{"compound": "HfWS4", "space_group": "P-3m1", "method": "PBE+D3(BJ)", "E_form [eV atom⁻¹]": -1.1}
{"compound": "Sn2VS6", "space_group": "P-3m1", "method": "r2SCAN+D3(BJ)", "magnetic moment [μB per atom]": 0.1}
{"compound": "Ni6InAs", "space_group": "P4/mmm", "system": "+2.4% biaxial strain in the (100) plane, other dimensions held", "method": "GGA-PBE", "energy difference ΔE with respect to the unstrained lattice [meV/atom]": 14.30, "mean in-plane stress σ∥ (positive = tensile) [GPa]": 7.569}
{"compound": "alpha-tin", "expt.": "bulk modulus 42.6 GPa (α (diamond cubic))", "method": "GGA-PBE", "B0 [GPa]": 36}
{"compound": "Hf4CN", "space_group": "P2/c", "method": "DFT-LDA", "E_form [eV atom⁻¹]": -1.2}
{"compound": "WZrC2", "space_group": "P4/mmm", "method": "DFT-LDA", "remark": "without LO-TO splitting", "maximum zone-center phonon frequency (no LO-TO splitting) [cm-1]": 716}
{"compound": "Cd2Pt", "space_group": "Fm-3m", "method": "MACE-MPA-0 (machine-learned potential)", "B0 [GPa]": 77}
{"compound": "Al2GaScN4", "space_group": "Cm", "method": "GGA-PBEsol", "electron effective mass m* [m_e]": 0.29}
{"compound": "LuGaAl2O6", "space_group": "R3", "system": "+2.4% biaxial strain in the (10-10) plane", "method": "CHGNet 0.3.0 (machine-learned potential)", "volume per atom [Å3/atom]": 10}
{"compound": "TlPd5Se", "space_group": "P4/mmm", "system": "with the lattice vectors of Pd5CaSe", "method": "GGA-PBEsol", "mean distance to the closest neighbouring atom [Å]": 2.624, "average of the 12 shortest interatomic distances from the Tl site [Å]": 2.865}
{"compound": "CaC6", "space_group": "Pm-3m", "method": "MACE-MPA-0 (machine-learned potential)", "wavenumber of the lowest-lying optical phonon at the Brillouin zone centre (negative if imaginary) [cm-1]": -370.1}
{"compound": "Ni4Pd4Ge3Si5", "space_group": "Pm", "method": "r²SCAN", "volume per atom [Å3/atom]": 14}
{"compound": "InGa3Sb4", "space_group": "R3m", "system": "at 8 GPa", "method": "r²SCAN", "remark": "without LO-TO splitting", "maximum zone-center phonon frequency (no LO-TO splitting) [cm-1]": 251}
{"compound": "NiPtPd", "space_group": "P3m1", "method": "GGA-PBEsol", "ρ [g/cc]": 14.73, "mean distance to the closest neighbouring atom [Å]": 2.574, "length of lattice vector a [Å]": 2.699, "length of lattice vector c [Å]": 6.437, "average of the 12 shortest interatomic distances from the Pd site [Å]": 2.694}
{"compound": "V4TiSi3", "space_group": "I4/mcm", "method": "rVV10", "remark": "doubtful: it includes the strain energy of another functional's geometry", "E_form [eV atom⁻¹]": -0.5}
{"compound": "TaAuLiCl6", "space_group": "R3", "system": "under an applied pressure of 1.5 GPa", "method": "rev-vdW-DF2", "length of lattice vector a [Å]": 6.322, "length of lattice vector c [Å]": 16.89, "ρ [g/cc]": 5.091, "mean distance to the closest neighbouring atom [Å]": 2.417, "shortest center-to-vertex distance in the Cl coordination polyhedron [Å]": 2.375, "distance from Cl to its farthest first-shell neighbor [Å]": 2.590}
{"compound": "tin diselenide (SnSe2)", "space_group": "Ibam", "system": "uniaxial [100] strain of +1%", "method": "DFT-LDA", "energy difference ΔE with respect to the unstrained lattice [meV/atom]": 0.116, "applied uniaxial stress (σ > 0 for tension) [GPa]": 0.167}
{"compound": "ordered W0.5Mo0.5S2", "space_group": "P-6m2", "method": "r2SCAN+D3(BJ)", "E_form [eV atom⁻¹]": -1.0}
{"compound": "silver niobate (AgNbO3)", "space_group": "Fd-3m", "method": "r²SCAN", "electron effective mass m* [m_e]": 0.46}
{"compound": "beta-tin silicon", "method": "GGA-PBEsol", "electronic DOS in a window of about ±0.2 eV centered on the Fermi energy [states/eV per atom]": 0.357, "average electron speed at the Fermi level [10⁵ m/s]": 12.52}
{"compound": "Sn5SiGe6", "space_group": "P31m", "system": "+4.5% shear strain between [1-100] and [11-20]", "method": "GGA-PBE", "calculated electronic band gap [eV]": 0.0}
{"compound": "Sn2Sb2Se5", "space_group": "Cm", "expt.": "Sn2Sb2Se5 (phase not stated): formation enthalpy -338.6 kJ/mol (298 K, EMF)", "method": "GGA-PBE", "E_form [eV atom⁻¹]": -0.3}
{"compound": "ordered In0.5Sc0.5N", "space_group": "P4/mmm", "method": "LAK", "volume per atom [Å3/atom]": 12}
{"compound": "Mo3W2HfC6", "space_group": "P3m1", "method": "r²SCAN", "ρ [g/cc]": 11.66, "mean distance to the closest neighbouring atom [Å]": 2.196, "length of lattice vector a [Å]": 2.952, "length of lattice vector c [Å]": 17.10, "average of the 6 shortest interatomic distances from the Hf site [Å]": 2.322}
{"compound": "KTaO3", "space_group": "Pm-3m", "system": "-3.6% biaxial strain in the (001) plane", "expt.": "unstrained KTaO3 (Pm-3m): electronic permittivity 4.592; unstrained KTaO3 (cubic perovskite, Pm-3m): refractive index 2.24 (at 633 nm, 298 K)", "method": "GGA-PBEsol", "wavenumber of the lowest-lying optical phonon at the Brillouin zone centre (negative if imaginary) [cm-1]": -196.6, "average high-frequency dielectric constant": 5.431, "orientationally averaged refractive index in the long-wavelength limit": 2.331, "linear birefringence (e-ray index minus o-ray index)": 0.027}
{"compound": "manganese (Mn)", "space_group": "Im-3m", "method": "optB86b-vdW", "remark": "not the ground state; doubtful", "magnetic moment [μB per atom]": 0.7}
{"compound": "ZnHf2", "space_group": "I4/mmm", "method": "GGA-PBEsol", "electronic DOS in a window of about ±0.2 eV centered on the Fermi energy [states/eV per atom]": 0.753, "average electron speed at the Fermi level [10⁵ m/s]": 3.881}
{"compound": "magnesium tin nitride (MgSnN2)", "space_group": "R3m", "expt.": "MgSnN2 (alloy, Fm-3m): band gap 2.3 eV", "method": "HSEsol", "calculated minimum direct band gap [eV]": 0.645}
{"compound": "Co2NiCu", "space_group": "Cm", "method": "r²SCAN", "magnetic moment [μB per atom]": 1.1}
{"compound": "ordered Ge0.25Si0.75O2", "space_group": "C2/m", "system": "(001) in-plane biaxial strain of +1%", "method": "GGA-PBEsol", "length of lattice vector a [Å]": 8.577, "lattice parameter b [Å]": 5.522, "length of lattice vector c [Å]": 4.218, "ρ [g/cc]": 4.735, "mean distance to the closest neighbouring atom [Å]": 1.788, "shortest center-to-vertex distance in the O coordination polyhedron [Å]": 1.772}
{"compound": "FeMo2LuO8", "space_group": "P1", "method": "PBE+U", "volume per atom [Å3/atom]": 12}
{"compound": "ScGaCu2O4", "space_group": "P-3m1", "method": "SevenNet-0+D3(BJ) (machine-learned potential)", "G_VRH [GPa]": 36.11, "VRH-averaged elastic modulus E [GPa]": 99.65, "elastic stiffness constant C11 [GPa]": 179.5, "elastic stiffness constant C12 [GPa]": 79.62, "elastic stiffness constant C13 [GPa]": 100.9, "elastic stiffness constant C33 [GPa]": 416.9}